Computed values

crystal  symmetry  system  method  remark  calculated direct band gap [eV]  experiment
SnSSe  No. 10  -  HSE06@PBE  -  1.606  -
MgCd2Zn3O6  Cm  -  HSE06@PBE  -  2.106  -
AlB5N6  No. 187  -  PBE+D3(BJ)  -  3.675  -
TaSbO5  Pm  -4.5% biaxial strain in the (001) plane, other dimensions held  HSE06@PBE  -  4.272  -
LaLiOS  No. 129  -  LDA+U  -  2.996  -
Li2P3  No. 12  -  rev-vdW-DF2  -  0.805  -
SiGe  No. 194  +2.4% uniaxial deformation along [11-20]  PBE0@PBE  -  1.630  -
Ga2TeSe  P-6m2  -3% uniaxial strain along [1-100], other dimensions held  PBE+D3(BJ)  -  0.371  GaTe0.5Se0.5 (alloy, monoclinic, C2/m): band gap 1.8 eV (nanostructure, photoluminescence)
wurtzite zinc monosulfide  No. 186  wurtzite-type initial configuration  PBE0@PBE  -  4.234  band gap 3.91 eV (2H, 2 K, gap at Gamma)
K2AgTlF6  No. 225  -  HSE06@PBE  -  1.939  -
Cu2Ti3TeP6O24  No. 146  -1.5% (0001) biaxial strain  PBE0+D3(BJ)  -  2.901  -
Mg3ZnO4  Pmm2  +1.5% biaxial strain in the (010) plane, other dimensions held  HSE06@PBE  -  4.335  -
wurtzite beryllium selenide  -  -  GW (G₀W₀@PBE)  -  5.331  BeSe (zincblende, F-43m): smallest direct gap 5.5 eV (direct gap at zone centre)
Cs2PbSnI6  No. 83  2 GPa  HSE06@PBE  -  0.584  CsPb0.5Sn0.5I3 (alloy, Pnma): band gap 1.34 eV (film, optical absorption)
B3 aluminium arsenide  -  2 GPa  WC  -  2.056  AlAs (zinc blende, F-43m) at ambient pressure: smallest direct gap 2.9 eV (photoresponse of surface barrier contact)
hexagonal GST147  -  under biaxial strain of +1% in the (0001) plane, other dimensions fixed  rev-vdW-DF2  doubtful: the gap is so narrow that the bands may be crossed or inverted  0.113  -